According to HSE06+D3, monoclinic Se2Te (space group C2) (+1.6% strain along [010], no Poisson relaxation) (remark: without LO-TO splitting) has a highest phonon wavenumber at q = 0 (without LO–TO splitting) of 236 1/cm.
As measured, NbTe2 (monoclinic distorted 1T, C2/m) has a highest zone-centre phonon of 254.1 cm⁻¹ (Raman spectroscopy). According to r²SCAN+D3(BJ), 1T-NbTe2 (remark: without LO-TO splitting) has a highest phonon wavenumber at q = 0 (without LO–TO splitting) of 265 1/cm.
According to HSE12, RbNa2Sc3Te6 (space group Cm) (remark: without LO-TO splitting) has a highest phonon wavenumber at q = 0 (without LO–TO splitting) of 259 1/cm.
At the DFT-PBEsol level, tetragonal AuRh (space group I4_1/amd) (remark: without LO-TO splitting) shows a highest phonon wavenumber at q = 0 (without LO–TO splitting) of 199 1/cm.
According to DFT-PBEsol, HfTa4NbC6 (space group P3m1) (remark: without LO-TO splitting) has a highest phonon wavenumber at q = 0 (without LO–TO splitting) of 689 1/cm.
At the DFT-PBEsol level, orthorhombic Al2Ga3InN6 (space group Pmm2) (remark: without LO-TO splitting) shows a highest phonon wavenumber at q = 0 (without LO–TO splitting) of 754 1/cm.
At the optPBE-vdW level, rhombohedral AgCl5K4 (space group R-3m) (remark: without LO-TO splitting) shows a highest phonon wavenumber at q = 0 (without LO–TO splitting) of 209 1/cm.
According to DFT-PBEsol, cubic GaO6PSr2 (space group Fm-3m) (remark: without LO-TO splitting) has a highest phonon wavenumber at q = 0 (without LO–TO splitting) of 809 1/cm.
At the DFT-HSE06 level, monoclinic Li2MgTe4Th (space group P2/m) (remark: without LO-TO splitting) shows a highest phonon wavenumber at q = 0 (without LO–TO splitting) of 248 1/cm.
At the HSE06+D3(BJ) level, 1T-Se2Ta (space group P-3m1) (remark: without LO-TO splitting) shows a highest phonon wavenumber at q = 0 (without LO–TO splitting) of 289 1/cm.
According to DFT-PBEsol, Ti2W2C3 (space group Imm2) (remark: without LO-TO splitting) has a highest phonon wavenumber at q = 0 (without LO–TO splitting) of 760 1/cm.
At the DFT-HSE06 level, tetragonal InNiSn (space group P4_2/mmc) (remark: without LO-TO splitting) shows a highest phonon wavenumber at q = 0 (without LO–TO splitting) of 198 1/cm.
According to DFT-r2SCAN, tetragonal OsPt4 (space group I4/m) (remark: without LO-TO splitting) has a highest phonon wavenumber at q = 0 (without LO–TO splitting) of 182 1/cm.
At the DFT-PBEsol level, orthorhombic GeSnV2 (space group Pmm2) (remark: without LO-TO splitting) shows a highest phonon wavenumber at q = 0 (without LO–TO splitting) of 307 1/cm.
At the DFT-PBEsol level, anti-ThCr2Si2-type BiLa2O2 (remark: without LO-TO splitting) shows a highest phonon wavenumber at q = 0 (without LO–TO splitting) of 435 1/cm.
According to DFT-PBEsol, trigonal HgMg2S6Zn3 (space group P3m1) (remark: without LO-TO splitting) has a highest phonon wavenumber at q = 0 (without LO–TO splitting) of 391 1/cm.
According to r²SCAN+D3(BJ), O1-NiO2 (space group P-3m1) ([1-100], [0001] shear strain component = +1.2%) (remark: without LO-TO splitting) has a highest phonon wavenumber at q = 0 (without LO–TO splitting) of 683 1/cm.
As measured, BeTe (F-43m) has a highest zone-centre phonon of 461 cm⁻¹ (film, Raman scattering). At the DFT (LDA) level, tetragonal BeTe (space group P4_2/mnm) (remark: without LO-TO splitting) shows a highest phonon wavenumber at q = 0 (without LO–TO splitting) of 525 1/cm.
According to MACE-MPA-0 (machine-learned potential), orthorhombic CeGa6Ir2La (space group Amm2) (ε_biax = +2% in the (001) plane) (remark: without LO-TO splitting) has a highest phonon wavenumber at q = 0 (without LO–TO splitting) of 241 1/cm.
According to DFT-HSE06, cubic AlCoIrZr (space group F-43m) (remark: without LO-TO splitting) has a highest phonon wavenumber at q = 0 (without LO–TO splitting) of 280 1/cm.
As measured, unstrained BP (zinc blende, F-43m) has a highest zone-centre phonon of 794 cm⁻¹ (300 K, Raman scattering). At the DFT-r2SCAN level, wurtzite BP (space group P63mc) (+0.75% biaxial strain in the (11-20) plane) (remark: without LO-TO splitting) shows a highest phonon wavenumber at q = 0 (without LO–TO splitting) of 810 1/cm.
According to DFT-PBEsol, Hg4S3Te (space group Amm2) (remark: without LO-TO splitting) has a highest phonon wavenumber at q = 0 (without LO–TO splitting) of 263 1/cm.
At the DFT-PBEsol level, cubic As3Ga4P (space group P-43m) (remark: without LO-TO splitting) shows a highest phonon wavenumber at q = 0 (without LO–TO splitting) of 337 1/cm.
According to DFT-r2SCAN, rhombohedral F6FrOs (space group R-3) (remark: without LO-TO splitting) has a highest phonon wavenumber at q = 0 (without LO–TO splitting) of 673 1/cm.